Simulation summary

NaLaSi<sub>2</sub>Te<sub>2</sub>O<sub>12</sub> (P312) | r2SCAN+rVV10 | shear modulus 57 GPa | Young modulus 144 GPa
W2MoS6 (Cmcm) | r2SCAN+D4 | bulk modulus B 57 GPa
SrTa<sub>26</sub>C<sub>27</sub> (P-3m1) | r2SCAN meta-GGA | volume per atom 11.3 Å³ per atom
Ga2SiTe (I-42d) | the study of doping limits (r2SCAN, against HSE06's band edges) | Fermi-level limit for hole doping, measured upward from the top of the valence band 0.06 eV | n-type doping limit below the conduction band minimum 0.49 eV
RuSi<sub>2</sub> (C2/m), (001) slab | r2SCAN meta-GGA | surface energy σ 1.88 J/m^2
CaZnSiO4 (Pnma) | HSEsol | calculated E<sub>g</sub>^dir 5.12 eV | D<sub>calc</sub> 3.90 g/cm^3 | energy relative to competing phases 20 meV/atom
copper aluminum disulfide (Pna2<sub>1</sub>) | HSE06 hybrid DFT | calculated E<sub>gap</sub> 3.34 eV; vs measured: CuAlS2 (I-42d): band gap 3.5 eV (optical absorption and thermoreflectance)
pyrite-type lead dioxide | r2SCAN meta-GGA | weighted surface energy of the Wulff shape 0.85 J/m^2 | flatness of the equilibrium crystal shape 1 | elongation of the equilibrium crystal shape 1 | sphericity of the Wulff shape 0.98 | formation energy ΔE<sub>f</sub> for a 5 nm crystallite -0.845 eV/atom